{"formula": "BaPbW2O8", "sg": "I-4", "xc": "r2SCAN", "density [g/cm³]": 7.30, "energy above competing phases [meV/atom]": 6, "cohesive energy [eV/atom]": 6.10}
{"formula": "Y₄SiSb₂Br", "sg": "I4/mmm", "xc": "linear response in PBEsol", "electron-phonon coupling λ": 0.23}
{"formula": "Ga₂SiF₆", "sg": "P3̄m1", "xc": "r²SCAN+rVV10", "density [g/cm³]": 3.90, "energy above competing phases [meV/atom]": 123, "cohesive energy [eV/atom]": 4.44}
{"formula": "lead(II) iodide", "sg": "P2₁/c", "xc": "HSE06", "calculated band gap [eV]": 2.86, "observed": "PbI2 (P-3m1): band gap = 2.55 eV"}
{"formula": "beta-zirconium nitride iodide", "xc": "r²SCAN+rVV10", "volume [Å³/atom]": 21.1}
{"formula": "MgTi4C2Se", "sg": "P-6m2", "xc": "r2SCAN", "volume [Å³/atom]": 14.6}
{"formula": "NaRhS₂", "sg": "R3m", "xc": "r2SCAN", "density [g/cm³]": 4.40, "energy above competing phases [meV/atom]": 25, "cohesive energy [eV/atom]": 4.02}
{"formula": "YTh3C4", "sg": "Pm-3m", "xc": "r2SCAN", "volume [Å³/atom]": 18.4}
{"formula": "NdTiTaO₆", "sg": "Pna2₁", "xc": "r²SCAN, of the electrons alone, at long wavelengths", "refractive index": 2.274, "birefringence": 0.141}
{"formula": "LiSb₃O₈", "sg": "P2₁/c", "xc": "r2SCAN", "mean mass of the heavier carrier [mₑ]": 1.73, "ratio of the heavier carrier's mean mass to the lighter one's": 4.90}
{"formula": "SiSbH", "sg": "Cmc2₁", "xc": "r²SCAN+rVV10", "electron mass in the lightest direction [mₑ]": 0.17, "electron mass in the heaviest direction [mₑ]": 0.72, "density-of-states mass of the electrons [mₑ]": 0.35, "electrons' distance to the next band at their edge [eV]": 1.49, "electrons' least distance to the next band, among the states near their edge [eV]": 1.27, "hole mass in the lightest direction [mₑ]": 0.32}
{"formula": "CaRu₂Si₂", "sg": "I4/mmm", "xc": "PBEsol", "resistivity at 300 K of a square wire 8 nm wide [μΩ cm]": 34.8}
{"formula": "Cs₂AgRhCl₆", "sg": "Fm3̄m", "xc": "r²SCAN+rVV10", "density-of-states mass of the electrons [mₑ]": 0.98, "electron mass in the lightest direction [mₑ]": 0.47, "electron mass in the heaviest direction [mₑ]": 0.47, "electrons' distance to the next band at their edge [eV]": 1.87, "density-of-states mass of the holes [mₑ]": 15.48, "hole mass in the lightest direction [mₑ]": 4.92}
{"formula": "Mg₂ZnAs₂", "sg": "P3m1", "xc": "HSE06", "calculated band gap [eV]": 1.09}
{"formula": "cesium tin trichloride", "sg": "R3c", "xc": "r²SCAN+rVV10", "volume [Å³/atom]": 33.6, "observed": "CsSnCl3 (Pm-3m): volume = 33.35 Å³/atom (diffraction)"}
{"formula": "Bi₂Ti₃As₂O₁₂", "sg": "R3", "xc": "r2SCAN", "formation energy [eV/atom]": -2.21}